According to rev-vdW-DF2, 2H graphite (C) (biaxially strained by -0.5% in the (0001) plane) has a length of lattice vector a of 2.453 angstrom, a c of 6.632 angstrom, a density ρ of 2.308 g cm⁻³, a mean NN distance of 1.416 angstrom, a shortest C–neighbor distance in the first coordination shell of 1.416 angstrom and a maximum first-shell C–neighbour separation r_max of 1.416 angstrom. As measured, unstrained C (graphite, P63/mmc) has a = 2.461, c = 6.708 Å (300 K, pyrolytic graphite) and a density of 2.22 g/cm³ (theoretical density). At the PBEsol level, Ta2TiVC4 (P2/m, #10) (biaxially strained by -2% in the (010) plane) shows a length of lattice vector a of 5.184 angstrom, a b lattice parameter of 3.113 angstrom, a c of 5.226 angstrom, a density ρ of 10.63 g cm⁻³, a mean NN distance of 2.112 angstrom and a shortest Ta–neighbor distance in the first coordination shell of 2.150 angstrom. At the PBE level, ordered Ga0.5Al0.5As0.5Sb0.5 (P3m1, #156) (under uniaxial strain of +0.5% in the [1-100] direction) shows a length of lattice vector a of 4.242 angstrom, a c of 20.72 angstrom, a density ρ of 4.544 g cm⁻³, a mean NN distance of 2.556 angstrom, a shortest Al–neighbor distance in the first coordination shell of 2.492 angstrom and a maximum first-shell Al–neighbour separation r_max of 2.691 angstrom. At the PBE+D3(BJ) level, ordered Si0.5Ge0.5ZrO4 (Pmm2, #25) (pressurized to 0.5 GPa) shows a length of lattice vector a of 3.204 angstrom, a b lattice parameter of 3.577 angstrom, a c of 11.05 angstrom, a density ρ of 5.391 g cm⁻³, a mean NN distance of 1.913 angstrom and a shortest Zr–neighbor distance in the first coordination shell of 1.956 angstrom. According to PBE, Ba2BiTaO6 (C2/m) has a length of lattice vector a of 10.56 angstrom, a b lattice parameter of 6.107 angstrom, a c of 6.166 angstrom, a density ρ of 7.774 g cm⁻³, a mean NN distance of 2.193 angstrom and an angle β between the conventional lattice vectors a and c of 125.2 degrees. At the PBEsol level, PbCdSe2 (R3m, #160) shows a length of lattice vector a of 4.338 angstrom, a c of 24.26 angstrom, a density ρ of 6.018 g cm⁻³ and a mean NN distance of 2.710 angstrom. At the PBE level, 3C-SiC (F-43m) (at 4 GPa) shows a length of lattice vector a of 4.353 angstrom, a density ρ of 3.229 g cm⁻³, a mean NN distance of 1.885 angstrom, a shortest Si–neighbor distance in the first coordination shell of 1.885 angstrom, a maximum first-shell Si–neighbour separation r_max of 1.885 angstrom and a volume strain ε_V of -1.801 %. In experiments on SiC (3C, F-43m) at ambient pressure, a = 4.359 Å (300 K). In experiments on SiC (β, F-43m) at ambient pressure, the density is 3.19 g/cm³ (single crystal, whisker). At the PBE level, Mo6Co8Ni8Ge7 (Fm-3m, #225) shows a length of lattice vector a of 11.34 angstrom. At the PBE level, Fe14CoNi (Cmmm, #65) (biaxially strained by -1% in the (001) plane) shows a length of lattice vector a of 5.631 angstrom, a b lattice parameter of 7.975 angstrom, a c of 8.117 angstrom, a density ρ of 8.195 g cm⁻³, a mean NN distance of 2.440 angstrom and a shortest Co–neighbor distance in the first coordination shell of 2.441 angstrom. At the PBE level, CuZr (Cm) (-0.75% biaxial strain in the (001) plane) shows a length of lattice vector a of 6.477 angstrom, a b lattice parameter of 8.224 angstrom, a c of 5.480 angstrom, a density ρ of 7.339 g cm⁻³, a mean NN distance of 2.654 angstrom and a shortest Zr–neighbor distance in the first coordination shell of 2.730 angstrom. As measured, unstrained CuZr (amorphous) has a density of 7.3 g/cm³ (melt-spun metallic glass ribbon). According to PBE, Pt2Si3 (P63/mmc, #194) has a length of lattice vector a of 3.940 angstrom, a c of 12.10 angstrom, a density ρ of 9.685 g cm⁻³ and a mean NN distance of 2.478 angstrom. Measurements on Pt2Si3 (P63/mmc) find a = 3.841, c = 11.924 Å (film, X-ray diffraction). At the PBE level, La6Mn23C (Fm-3m) shows a length of lattice vector a of 12.26 angstrom.